Calculated properties

WMoS6 (space group Amm2), +3% biaxial strain in the (001) plane / GFN1-xTB (tight binding) (remark: doubtful: it relaxed to a cell whose proportions differ from the given one's by over 8%) / volume 22 Å³ per atom
B2 ruthenium aluminide (space group Pm3̄m) / r2SCAN / volume 13 Å³ per atom [experimental value: volume = 13.39 Å³/atom (diffraction)]
CoNiSi4 (space group R-3m) / SevenNet-0 (machine-learned potential) / volume 13 Å³ per atom
Mn3RhN (space group Pm-3m), at 3 GPa / r2SCAN / volume 10 Å³ per atom
Mo₂Ag₂Cu (space group I4mm) / PBEsol / volume 15 Å³ per atom
ordered Na₀.₅Li₀.₅S (space group P6₃/mmc) / PBE / volume 20 Å³ per atom
AgPbAs (space group P42/mmc) / optB88-vdW / volume 30 Å³ per atom
Sn2Si4CGe5 (space group P3m1) / PBE / volume 23 Å³ per atom
BaSnHf₂O₆ (space group Amm2), +1.5% uniaxial strain along [100] / MACE-MPA-0+D3(BJ) (machine-learned potential) / volume 15 Å³ per atom
Ga₄P₂AsSb (space group Cm) / PET-MAD-S 1.6 (machine-learned potential) / volume 23 Å³ per atom
NbZrV₂Si₄ (space group Pmm2) / PET-OMat-S (machine-learned potential) / volume 15 Å³ per atom
CoAl2 (space group P-3m1) / PET-OMat-S (machine-learned potential) / volume 14 Å³ per atom